Simulation summary

When undoped LiGaS2 (orthorhombic Pna21) is measured, the band gap is 4.15 eV (single crystal, optical absorption). The point defect Cl(S) in LiGaS2 (lithium thiogallate) (P-3m1) (1-in-18 replacement) was studied in PBE+D3(BJ), where its computed largest E_g near the Fermi energy equals 1.523 eV and its computed E_gap (HOMO-LUMO) equals 0.000 eV. The point defect Pt(Cu) in AlCu (R-3m) (1-in-16 replacement) was studied in GGA-PBEsol, where its energy of substitution equals -1.6 eV. A sheet of CdMnCl4 (C2/m) (2 layers) was studied in DFT-LDA, where its maximum site-projected spin moment equals 4.350 μB. The (10-10) surface of sudburyite (palladium antimonide) (P6_3/mmc) (7.0 Å thick layer) was studied in PET-MAD-S 1.6 (machine-learned potential), where its specific surface energy equals 0.7 J/m^2. ordered Mg0.2Zn0.8S0.2Se0.8 (R3m) was studied in PET-OMat-S+D3(BJ) (machine-learned potential), where its compression modulus equals 61 GPa. Within optB88-vdW, a free-standing 2D crystal of PdSeO3 (palladium selenite) (P2_1/m) (2-layer) (remark: doubtful) is found to have a m_e* of 2.39 m_e. In the lab, InN (P63mc) shows a band gap of 0.7 eV (approximate). wurtzite InN (P63mc) was studied in HSE, where its computed min. direct gap equals 0.709 eV. Within WC, ordered CdS0.25Se0.25Te0.5 (Pmm2) is found to have a m_e* of 0.05 m_e. Within r²SCAN, Cd2ZnSeTe2 (P3m1) is found to have a computed min. direct gap of 0.893 eV. Within GGA-PBE, Mg3Hg3Se5S (Cm) is found to have a mean nearest-neighbour (NN) distance of sulfur for a coordination number of 4 of 2.569 Å and a mean nearest-neighbour (NN) distance of selenium for a coordination number of 4 of 2.648 Å. Within GGA-PBE, InAl2Sb3 (11-20) (P3m1) (4.4 Å thick layer) is found to have a valence band maximum below the vacuum level of 5.0 eV. Within rVV10, the point defect Br(S) in PdSeS (P2_1/c) (1-in-8 replacement) is found to have an energy of substitution of 0.5 eV. When HfSiO4 (amorphous) is measured, the band gap is 6.0 eV. HfSiO4 (hafnium silicate) (F-43m) was studied in HSE, where its computed largest E_g near the Fermi energy equals 6.284 eV and its computed E_gap (HOMO-LUMO) equals 6.284 eV. Within MACE-MPA-0 (machine-learned potential), PtCu4 (10-11) (R-3m) (9.1 Å thick layer) is found to have a specific surface energy of 1.5 J/m^2. Within DFT-LDA, NbSiC2 (P6_3mc) is found to have a N(E) within ~0.4 eV of E_F of 0.401 states/eV per atom. Within RPBE+D3, the point defect Si(P) (next to 3 Al and 1 Ga) in Ga2AlP2As (P3m1) (1-in-8 replacement) is found to have a computed largest E_g near the Fermi energy of 1.002 eV and a computed E_gap (HOMO-LUMO) of 0.000 eV.